According to optPBE-vdW, niobium substituting for scandium (Nb<sub>Sc</sub>) (14-fold site) in orthorhombic Mg<sub>5</sub>Sc<sub>3</sub> (space group Cmmm) (substituted fraction x = 1/12) has an electronic DOS in a window of about ±0.4 eV centered on the Fermi energy of 0.877 states/eV per atom. At the DFT-HSE06 level, zinc substituting for gallium (Zn<sub>Ga</sub>) in hexagonal Nb<sub>2</sub>GaN (space group P6<sub>3</sub>/mmc) (doped with 12.5% zinc) shows an electronic DOS in a window of about ±0.4 eV centered on the Fermi energy of 0.362 states/eV per atom. According to r2SCAN+SOC, Bi substituting for Sn in Mg7InSn2 (space group I4/mmm) (25% Bi) has an electronic DOS in a window of about ±0.4 eV centered on the Fermi energy of 0.274 states/eV per atom. According to r2SCAN+SOC, a neutral Zn vacancy (site 1 of 3) in MgAu6Zn5 (space group C2/m) (24-atom cell) (remark: doubtful) has an electronic DOS in a window of about ±0.4 eV centered on the Fermi energy of 0.240 states/eV per atom. At the SG4 level, orthorhombic Zr<sub>4</sub>Ag<sub>3</sub>AuZn<sub>8</sub> (space group Imm2) shows an electronic DOS in a window of about ±0.4 eV centered on the Fermi energy of 0.504 states/eV per atom. At the r2SCAN+rVV10 level, cubic LiSr<sub>4</sub>Fe<sub>3</sub>O<sub>12</sub> (space group Im-3m) shows an electronic DOS in a window of about ±0.4 eV centered on the Fermi energy of 0.317 states/eV per atom and a maximum site-projected spin moment of 2.575 μB. According to DFT-PBEsol, orthorhombic Mn<sub>2</sub>PAs (space group Pmn2<sub>1</sub>) has an electronic DOS in a window of about ±0.4 eV centered on the Fermi energy of 0.618 states/eV per atom, a spin polarisation near the Fermi level of -36.11 % and a maximum site-projected spin moment of 1.566 μB. At the r2SCAN+rVV10+SOC level, gold substituting for silver (Au<sub>Ag</sub>) (site 1 of 4) in monoclinic Ag<sub>5</sub>Al<sub>7</sub> (space group Pm) (substituted fraction x = 1/10) (remark: doubtful) shows an electronic DOS in a window of about ±0.4 eV centered on the Fermi energy of 0.253 states/eV per atom. In the lab, Fe3Ge (Pm-3m) shows an ordered moment of 2.2 μB (for Fe, by magnetisation measurements). According to r2SCAN+rVV10, D03 Fe<sub>3</sub>Ge has an electronic DOS in a window of about ±0.4 eV centered on the Fermi energy of 0.787 states/eV per atom, a spin polarisation near the Fermi level of -50.80 % and a maximum site-projected spin moment of 2.704 μB. At the WC level, a neutral magnesium vacancy (V<sub>Mg</sub>) (11-fold site) in hexagonal SrMg<sub>6</sub>Au<sub>4</sub> (space group P-6m2) (33-site supercell) shows an electronic DOS in a window of about ±0.4 eV centered on the Fermi energy of 0.414 states/eV per atom. According to DFT-PBEsol, vanadium substituting for zirconium in tetragonal ZrTiZnGa (space group I-4m2) (substituted fraction x = 1/8) has an electronic DOS in a window of about ±0.4 eV centered on the Fermi energy of 0.777 states/eV per atom. At the DFT-PBEsol level, neutral hydrogen at an interstitial site (H<sub>i</sub>) in orthorhombic ZrSb (space group Cmcm) (36-site supercell) shows an electronic DOS in a window of about ±0.4 eV centered on the Fermi energy of 0.568 states/eV per atom.